First-principles data

| formula | space group | case | functional | remark | result | expt. |
|---|---|---|---|---|---|---|
| AlGa$_{3}$P$_{2}$Sb$_{2}$ | Cmm2, No. 35 | - | HSE06 | - | calculated lowest direct bandgap 0.962 eV | - |
| Br$_{6}$TiTl$_{2}$ | C2/m, No. 12 | on the lattice of Tl2ZrBr6 | PBEsol | without LO-TO splitting | highest-frequency Γ mode without LO–TO splitting 245 1/cm | - |
| GaIn$_{2}$Zr | I4/mmm, No. 139 | - | PBEsol | - | mean density of states in a window of roughly ±0.2 eV centred on E$_{F}$ 0.307 states/eV per atom; ⟨v$_{F}$⟩ 7.080 10⁵ m/s; G$_{Hill}$ 63.60 GPa; aggregate Young's modulus Y (VRH) 156.2 GPa; elastic stiffness c11 162.0 GPa; elastic stiffness c12 89.79 GPa | - |
| AlCuNiTi | F$\bar{4}$3m, No. 216 | +1% biaxial strain in the (001) plane, other dimensions held | r²SCAN | - | lowest optical phonon frequency at Γ (imaginary shown as negative) 125.2 1/cm | - |
| Mo$_{2}$N | P$\bar{3}$1m, No. 162 | on the lattice of Ta2N | r²SCAN | - | lowest optical phonon frequency at Γ (imaginary shown as negative) 121.3 1/cm | - |
| η-N$_{2}$Ti$_{3}$ | - | - | r2SCAN+rVV10 | - | mean density of states in a window of roughly ±0.2 eV centred on E$_{F}$ 0.618 states/eV per atom | - |
| CoGa$_{3}$Ni$_{2}$ | P4/mmm, No. 123 | at 8 GPa | HSE06 | - | calculated E$_{gap}$ 0.00 eV | - |
| ClF$_{6}$K | R$\bar{3}$, No. 148 | +2.25% uniaxial strain along [11-20] | r2SCAN+D3(BJ) | - | static relative permittivity 10.8 | - |
| C$_{3}$HfSi$_{2}$ | Pmm2, No. 25 | - | PET-OMAD-S (machine-learned potential) | - | lowest optical phonon frequency at Γ (imaginary shown as negative) 71.68 1/cm | - |
| Ca2SnGeSe4 | P2/m | - | PBEsol | - | aggregate shear-wave velocity V$_{S}$ 2.593 km/s; Debye temperature Θ$_{D}$ from the average sound velocity 292.9 K | - |
| Ca$_{2}$CdO$_{6}$S | R$\bar{3}$, No. 148 | - | LDA | - | enthalpy of formation -2.19 eV per atom | - |
| CoGa$_{2}$Ru | P4/mmm, No. 123 | - | PBEsol+SOC | - | mean density of states in a window of roughly ±0.2 eV centred on E$_{F}$ 0.582 states/eV per atom | - |
| Te2O3F2 | P-1 | +2% biaxial strain in the (001) plane | rVV10 | - | lowest optical phonon frequency at Γ (imaginary shown as negative) 67.56 1/cm | - |
| N$_{6}$VWZr$_{4}$ | C2/m, No. 12 | - | LDA | not the ground state; doubtful: it includes the strain energy of another functional's geometry | enthalpy of formation -1.92 eV per atom | - |
| cubic O$_{3}$Re | - | at 3 GPa | HSEsol | - | V/N 12.6 Å³ per atom | O3Re (Pm-3m) at ambient pressure: volume = 13.02 Å³/atom (diffraction) |
| HfMoZr | I4mm, No. 107 | - | MACE-MPA-0 (machine-learned potential) | - | enthalpy of formation 0.00 eV per atom | - |
| CaO$_{8}$PdV$_{2}$ | P$\bar{3}$, No. 147 | - | r2SCAN+D3(BJ)-ATM | - | electron effective mass m* 2.60 m0 | - |
| Rb2PbSb2 | Ibam | on the lattice of Cs2PbSb2 | PBEsol | - | lowest optical phonon frequency at Γ (imaginary shown as negative) 31.85 1/cm | - |
| HfSi$_{6}$TaV | P2, No. 3 | - | vdW-DF-cx | - | mean density of states in a window of roughly ±0.2 eV centred on E$_{F}$ 0.268 states/eV per atom | - |
| Ba$_{4}$Ge$_{3}$HfO$_{12}$ | P4/mmm, No. 123 | - | LDA | - | electron effective mass m* 0.31 m0 | - |
| Cs$_{2}$I$_{2}$KNaO | Immm, No. 71 | +2.4% biaxial strain in the (001) plane, other dimensions held | N12 | - | mean electronic dielectric constant ε$_{∞}$ 3.028; mean long-wavelength refractive index 1.740 | - |
| Ba$_{2}$S$_{4}$Sn | Ama2, No. 40 | - | HISS | - | calculated E$_{gap}$ 4.15 eV | - |
| MoNiRu$_{2}$ | P4/mmm, No. 123 | - | HSE03 | - | mean density of states in a window of roughly ±0.2 eV centred on E$_{F}$ 0.450 states/eV per atom; ⟨v$_{F}$⟩ 6.396 10⁵ m/s | - |
| Al$_{5}$InN$_{4}$P$_{2}$ | P3m1, No. 156 | - | PET-MAD-S 1.6 (machine-learned potential) | - | enthalpy of formation -0.89 eV per atom | - |
| Ba5Sb2OS | P4/mmm | - | r²SCAN | - | electron effective mass m* 0.27 m0 | - |
| MgCdNb2S7 | C2 | - | HSE06 | - | highest zone-center phonon frequency of the computed cell 449.2 1/cm | - |
| AlGaS$_{3}$ | Cmc2$_{1}$, No. 36 | - | MACE-MPA-0+D3(BJ) (machine-learned potential) | - | G$_{Hill}$ 24.26 GPa; aggregate Young's modulus Y (VRH) 61.70 GPa; Poisson's ratio (Hill) 0.272 | - |
| CaCuIr | Imma, No. 74 | - | PBEsol+SOC | - | mean density of states in a window of roughly ±0.2 eV centred on E$_{F}$ 0.703 states/eV per atom | - |
| AlPd$_{2}$Y | P6$_{3}$/mmc, No. 194 | at 6 GPa | PET-OMAD-S (machine-learned potential) | - | V/N 17.4 Å³ per atom | - |
| F$_{6}$IrNa | R$\bar{3}$, No. 148 | +1.5% uniaxial strain along [1-100] | r²SCAN | doubtful: two programs disagree under PBEsol | V/N 14.6 Å³ per atom | - |
| Ni2PbO4 | Fd-3m | - | HSE12 | - | maximum atom-resolved spin moment 1.762 Bohr magnetons | - |
| NiRuW$_{2}$ | Pmm2, No. 25 | - | PBEsol | without LO-TO splitting | highest-frequency Γ mode without LO–TO splitting 238 1/cm | - |